{"compound": "CdSc4InO8", "space_group": "F-43m", "method": "r²SCAN", "V/N [Å³ per atom]": 13.2}
{"compound": "KTiO(NO3)3", "space_group": "P21", "method": "r2SCAN+rVV10", "V/N [Å³ per atom]": 13.1}
{"compound": "Cs2SnGe", "space_group": "I-4c2", "method": "r²SCAN", "V/N [Å³ per atom]": 43.3}
{"compound": "stannous telluride (SnTe)", "space_group": "P63mc", "lab value": "SnTe (Fm-3m): volume = 31.45 Å³/atom (diffraction)", "method": "r2SCAN+rVV10", "V/N [Å³ per atom]": 32.8}
{"compound": "cerium oxyselenide (Ce2O2Se)", "space_group": "Pnnm", "method": "r²SCAN", "V/N [Å³ per atom]": 19.8}
{"compound": "Ga2Si2O7", "space_group": "P-1", "method": "r²SCAN", "V/N [Å³ per atom]": 11.0}
{"compound": "Ga4GeAs3", "space_group": "P-43m", "method": "r²SCAN", "V/N [Å³ per atom]": 22.9}
{"compound": "B2 LaMg", "space_group": "Pm-3m", "lab value": "volume = 31.05 Å³/atom (diffraction)", "method": "r²SCAN", "V/N [Å³ per atom]": 31.5}